DFT results

When monoclinic CsCoRuCl6 [C2] is calculated with r2SCAN+U+rVV10, the largest spin moment within a sphere is 2.67 μB. When tetragonal MnGa2Se4 [I-42m] is calculated with DFT-r2SCAN, the largest spin moment within a sphere is 4.27 μB. Experiment gives MnGa2Se4 (I-4) an ordered moment of 4.8 μB (for Mn, neutron powder diffraction at 4.2 and 3 K). We ran r2SCAN+rVV10 on C9H4FeN2O4 [P21/c] and found that its largest spin moment within a sphere is 3.32 μB and its best other order less best altermagnet is -0.1 meV per magnetic atom. We ran r2SCAN+rVV10 on monoclinic FrRbVSe3 [C2/m] and found that its largest spin moment within a sphere is 0.55 μB. We ran r2SCAN+U on monoclinic Mo(S2O5)(SO4) [Cc] and found that its largest spin moment within a sphere is 1.11 μB, its mean spin splitting in the top 1 eV of filled states is 0.034 eV, its mean spin splitting in the bottom 1 eV of empty states is 0.016 eV and its best other order less best altermagnet is 0.0 meV per magnetic atom. When gamma-MnO(OH) [P21/c] is calculated with r2SCAN+U, the largest spin moment within a sphere is 3.33 μB and the best other order less best altermagnet is -43 meV per magnetic atom. When orthorhombic Sr2CuRhO5 [Cmc21] is calculated with r2SCAN+U, the largest spin moment within a sphere is 0.55 μB and the best other order less best altermagnet is -7.5 meV per magnetic atom. When trigonal AcCrUO6 [P-31c] is calculated with r2SCAN+U, the largest spin moment within a sphere is 2.41 μB. We ran DFT-r2SCAN on hexagonal CrAu3 [P63/mmc] and found that its largest spin moment within a sphere is 3.86 μB. We ran r2SCAN+rVV10 on tetragonal U2O2IBr [P4mm] and found that its largest spin moment within a sphere is 2.31 μB. When rhombohedral Na4Sc3RuO8 [R-3m] is calculated with DFT-r2SCAN, the largest spin moment within a sphere is 0.66 μB. When tetragonal ZrMnPt2 [I4/mmm] is calculated with DFT-r2SCAN, the largest spin moment within a sphere is 4.11 μB. We ran DFT-r2SCAN on FePt5Cu4 [P4/mmm] and found that its largest spin moment within a sphere is 3.35 μB. We ran DFT-r2SCAN on tetragonal HfCo4P2 [P42/mnm] and found that its largest spin moment within a sphere is 1.13 μB, its mean spin splitting in the top 1 eV of filled states is 0.027 eV, its mean spin splitting in the bottom 1 eV of empty states is 0.027 eV, its largest spin polarisation of a current is 0.0 % and its best other order less best altermagnet is 8.5 meV per magnetic atom. We ran DFT-r2SCAN on tetragonal Ag2MnGeS4 [I-42m] and found that its largest spin moment within a sphere is 4.21 μB. When orthorhombic BaCr2S3 [Cmcm] is calculated with DFT-r2SCAN, the largest spin moment within a sphere is 2.57 μB and the best other order less best altermagnet is -71 meV per magnetic atom.